PrCrO3 (R-3c) was studied in SCAN+rVV10, where its atomic volume equals 11.4 Å^3/atom. Experimentally, PrCrO3 (Pm-3m) has a volume of 11.77 Å³/atom (diffraction).